Task: estimate the MACE-MPA-0 (machine-learned potential) result for VMgCl6 (R-3, #148).
Answer: shear modulus (Hill average) 16.54 GPa, Young's modulus (Hill average) 37.08 GPa, elastic constant C11 30.18 GPa, elastic constant C12 -2.14 GPa, elastic constant C13 12.30 GPa and elastic constant C33 62.38 GPa

Q: What does optB88-vdW+U give for FeAlSr6O2 (Fm-3m, #225) (uniaxial [111] strain of -1.5%, laterally clamped)?
A: The net moment is 0.19 μB/atom.

Task: estimate the DFT (PBEsol) result for AgLiAt2 (P3m1, #156).
Answer: volume 35.8 Å³/atom

Q: What does DFT (r2SCAN) give for In3As2Sb (P6_3mc, #186)?
A: The energy of formation is -0.31 eV/atom.

Q: What does mBEEF give for HgCd3S2Se2 (Pmm2, #25)?
A: The hole mass (harmonic mean over directions) is 0.248 m_e.

Task: estimate the DFT (PBEsol) result for Nb3Ti (Fm-3m, #225).
Answer: bulk modulus 164 GPa

Q: What does BEEF-vdW give for CaCsAs (P4/nmm, #129)?
A: The theoretical smallest direct gap is 1.634 eV.

Q: What does PET-MAD-S 1.6 (machine-learned potential) give for LiInAs (P-3m1)?
A: The lowest optical phonon at the zone centre (negative if imaginary) is 49.73 cm⁻¹.

Q: What does WC give for kesterite copper zinc tin sulfide (+3% [001] uniaxial strain) (remark: without LO-TO splitting)?
A: The top optical phonon is 337 cm-1.
As measured, unstrained Cu2ZnSnS4 (I-4) has a highest zone-centre phonon of 352 cm⁻¹ (single crystal, polarised Raman scattering).

Q: What does DFT (PBEsol) give for NbW2Ta3 (P4/mmm, #123) (remark: without LO-TO splitting)?
A: The top optical phonon is 211 cm-1.

Q: What does DFT (PBEsol) give for WSc6O12 (R-3, #148)?
A: The energy of formation is -3.37 eV/atom.
Measurements on it find a formation enthalpy of -6577.2 kJ/mol.

Q: What does DFT (PBEsol) give for W4Si3Ge5 (Imm2, #44) (P = 15 GPa)?
A: The lowest optical phonon at the zone centre (negative if imaginary) is 130.6 cm⁻¹.